Calculated properties

With r2SCAN-L, we obtain for As₃Ga₇P₂Sb₂ (space group Cm, #8) a volume of 23.8 Å³/atom.
Calculations on Mg6Zr3Sc5 (space group Amm2) (Amm2 order with 62% unlike pairs) with PBEsol yield a volume of 22.6 Å³/atom.
Calculations on ordered Ti₀.₅Hf₀.₅N (space group R3̄m, #166) (under 6 GPa) with PET-MAD-S 1.6 (machine-learned potential) yield a volume of 10.4 Å³/atom.
Calculations on Te₅Zr (space group Cmcm, #63) (-2% (001) biaxial strain) with MACE-MPA-0+D3(BJ) (machine-learned potential) yield a volume of 31.6 Å³/atom.
With CHGNet 0.3.0 (machine-learned potential), we obtain for Al₃CuLiNiY₃ (space group P6̄2c, #190) a volume of 19.6 Å³/atom.
Calculations on C₂₂H₁₂S₄ (space group P1̄, #2) (under 1 GPa) with rVV10 (remark: doubtful: the cell isn't fully relaxed) yield a volume of 10.2 Å³/atom. In the lab, C22H12S4 (P-1) at ambient pressure shows a volume of 10.92 Å³/atom (93 K, diffraction).
Calculations on O₁₂Pd₂SeSr₂Te (space group C2, #5) with HSE06 yield a volume of 13.5 Å³/atom.
With r2SCAN, we obtain for Bi₂O₆Sr (space group P3̄1m, #162) a volume of 16.1 Å³/atom. When it is measured, the volume is 15.77 Å³/atom (diffraction).
Calculations on P₂S₂SiV₂ (space group P6̄m2, #187) with LAK yield a volume of 16.7 Å³/atom.
With PET-OMat-S (machine-learned potential), we obtain for Al₂Ca₂InS₈V (space group P4̄2m, #111) a volume of 23.4 Å³/atom.
Calculations on MgWN2 (space group P63/mmc) with r2SCAN yield a volume of 9.7 Å³/atom.
Calculations on Au₂Ga₂Pd₃ (space group C2/m, #12) (uniaxial strain ε = -1% along [001]) with PBEsol (remark: doubtful: the cells may differ in a second way, such as a distortion that only some of them made, so their differences needn't come from the stated change) yield a volume of 15.7 Å³/atom.